Simulation summary

Task: estimate the PET-OMat-S (machine-learned potential) result for Sr₃Ca₃Zn₂ in Pmm2.
Answer: isotropic shear modulus μ (Hill approximation) 11.54 GPa, E_VRH 28.42 GPa, energy relative to the Pmma ordering 0.904 meV per atom, polycrystalline Poisson's ratio ν (Hill average) 0.231, polycrystalline longitudinal elastic wave velocity vl 3.408 km s⁻¹ and aggregate shear-wave velocity VS 2.016 km s⁻¹

Q: What does r2SCAN give for Na₆CdS₄ in P6₃mc?
A: The E_f is -1.21 eV per atom.

Task: estimate the PBEsol result for Mn3O in P6322 (remark: not the ground state).
Answer: volumetric mass density 7.729 g/cm³, mean nearest-neighbour (NN) spacing 1.918 Å, cell length a 4.592 Å, c-axis lattice parameter 4.255 Å and ⟨d⟩ from the O site to its 6 NNs 1.918 Å

In the lab, ZnV2O6 (monoclinic ambient phase, C2/m) shows a bulk modulus of 129 GPa (300 K, high-pressure synchrotron powder XRD).
Task: estimate the MACE-MPA-0+D3(BJ) (machine-learned potential) result for ZnV2O6 in Amm2.
Answer: bulk modulus B0 64 GPa

Task: estimate the HSE06 result for Cd₂PtSSe₂ in P3̄m1 (remark: doubtful: it includes the strain energy of another functional's geometry).
Answer: E_f -0.38 eV per atom

Q: What does rSCAN give for Mg₂Ge₃ in C2/m?
A: The calculated VBM–CBM gap is 0.00 eV.

Experiment gives SrO2 (I4/mmm) at ambient pressure a volume of 13.76 Å³/atom (diffraction).
Q: What does PET-MAD-S 1.6 (machine-learned potential) give for SrO2 in Pnma (at 10 GPa)?
A: The V/N is 12.8 Å³/atom.

As measured, unstrained SiO2 (phase not stated) has a band gap of 9.0 eV (300 K).
Q: What does HSE06 give for SiO2 in P6222 (-2.4% uniaxial strain along [0001])?
A: The calculated VBM–CBM gap is 7.52 eV.

Q: What does PBEsol give for Pd₅Cu in Cmmm ((001) biaxial strain, ε = +0.75%)?
A: The DOS within ~0.2 eV of EF is 1.355 states/eV per atom, the strain energy per atom is 0.668 meV per atom and the average in-plane stress (σxx + σyy)/2 (tensile > 0) is 1.201 GPa.

Task: estimate the optB88-vdW result for Rh₅Zn₄Al in P4/mmm (remark: doubtful: it includes the strain energy of another functional's geometry).
Answer: E_f -0.52 eV per atom

Task: estimate the HSE06 result for Mg₅PdIn₂ in I4/mmm ((001) biaxial strain, ε = +1%) (remark: doubtful).
Answer: DOS within ~0.2 eV of EF 0.354 states/eV per atom

Q: What does LDA give for Fe₂P₂O₇ in C2/m (+0.5% axial strain in the [010] direction)?
A: The total magnetic moment per atom is 0.73 μB per atom.

Task: estimate the PET-OMAD-S (machine-learned potential) result for Au₃PSe₄ in Pmn2₁.
Answer: bulk modulus B0 41 GPa

Q: What does HSE06+D3(BJ) give for SnV2S5Te in P3m1 (+1% biaxial strain in the (0001) plane)?
A: The total magnetic moment per atom is 0.22 μB per atom.

Measurements on UIrAl (P-62m) find a saturation moment per atom of 0.32 μB (magnetization).
Task: estimate the r2SCAN result for UIrAl in P6̄2m.
Answer: total magnetic moment per atom 0.71 μB per atom

Q: What does OFR2 give for CaInAlSe₄ in I4̄ ((100) biaxial strain, ε = -2%) (remark: doubtful)?
A: The direction-averaged hole mass mh (harmonic mean) is 0.617 m_0.